Task: estimate the DFT-PBEsol result for double perovskite Ba2CdWO6 (remark: without LO-TO splitting).
Answer: ω_max(Γ) 840 cm-1
When Ba2CdWO6 (Fm-3m) is measured, the highest zone-centre phonon is 845 cm⁻¹ (powder, Raman).

Task: estimate the DFT-PBEsol result for wurtzite BP (space group No. 186) (biaxially strained by +1% in the (0001) plane) (remark: without LO-TO splitting).
Answer: ω_max(Γ) 791 cm-1
In experiments on unstrained BP (zinc blende, F-43m), the highest zone-centre phonon is 794 cm⁻¹ (300 K, Raman scattering).